First-principles data

Zr3Ir (I-42m, No. 121), (100) face, 13.3 Å slab | HSE06 hybrid DFT | calculated VBM–CBM gap 0.00 eV; vs observed: bulk Zr3Ir (I-42m): band gap = 0 eV (a metal, no gap)
Y6In3O2 (I4/mmm, No. 139), (101) face, 4.6 Å slab | HSE06 hybrid DFT | calculated VBM–CBM gap 0.00 eV
InGa5Al4P6Sb4 (Cm, No. 8) | SG4 | calculated VBM–CBM gap 0.00 eV
CuBiO3 (P21/c, No. 14), (001) face, 8.4 Å slab | PBEsol+U | calculated VBM–CBM gap 0.68 eV
CdHg2SSe2 (Cmc21, No. 36), (100) face, 12.8 Å slab | HSE06 hybrid DFT | calculated VBM–CBM gap 1.53 eV
Cd3Se2Te (Imm2, No. 44), (010) face, 6.6 Å slab | HISS | calculated VBM–CBM gap 2.33 eV
YInSe3 (Cm, No. 8) | HSE06+D3 | calculated VBM–CBM gap 1.44 eV
Hg3TeSe2 (Cmc21, No. 36) | r2SCAN meta-GGA | calculated VBM–CBM gap 0.00 eV
BaIn2Te4 (P4/nbm) | DFT-LDA | calculated VBM–CBM gap 0.79 eV
IrRh2Al4 (Cmmm, No. 65) | r2SCAN meta-GGA | calculated VBM–CBM gap 0.00 eV
Ag2CdSiS3Se (Cm), (010) surface, 11.7 Å film | r2SCAN meta-GGA | calculated VBM–CBM gap 1.74 eV
ScInS2 (P63/mmc, No. 194), (11-20) face, 9.2 Å slab | HSE06 hybrid DFT | calculated VBM–CBM gap 1.79 eV
CoCl3 (C2/m) | HLE17 | calculated VBM–CBM gap 1.55 eV
LaY2In6 (P6/mmm), (10-10) surface, 22.1 Å film | DFT-LDA | calculated VBM–CBM gap 0.00 eV
Cs2PdBi2 (Cmcm), (010) surface, 15.1 Å film | HSE06 hybrid DFT | calculated VBM–CBM gap 0.95 eV
MgAg3ZnGa (P21/m, No. 11), (100) face, 22.2 Å slab | HSE06 hybrid DFT | calculated VBM–CBM gap 0.00 eV
Mg2CuInS4 (I-42m, No. 121), (100) face, 11.2 Å slab | HSEsol | calculated VBM–CBM gap 2.31 eV
Hg2Mg3STe3Se (Pm) | r²SCANh | calculated VBM–CBM gap 0.27 eV
HfZrMoZn (P4mm, No. 99), (110) face, 4.8 Å slab | PBEsol+DMFT | calculated VBM–CBM gap 0.00 eV
IrGaO4 (I41md) | TM | calculated VBM–CBM gap 0.00 eV
Nb2TiVO8 (Cmmm), (010) surface, 10.0 Å film | DFT (PBEsol) | calculated VBM–CBM gap 0.00 eV
Ti2Nb2CN3 (C2/m, No. 12), (010) face, 6.1 Å slab | HSEsol | calculated VBM–CBM gap 0.00 eV
rubidium difluoroiodate (Pca21, No. 29), (100) face, 12.7 Å slab | GAM | calculated VBM–CBM gap 4.32 eV
Lu12AsPS8 (Amm2) | DFT (PBEsol) | calculated VBM–CBM gap 0.00 eV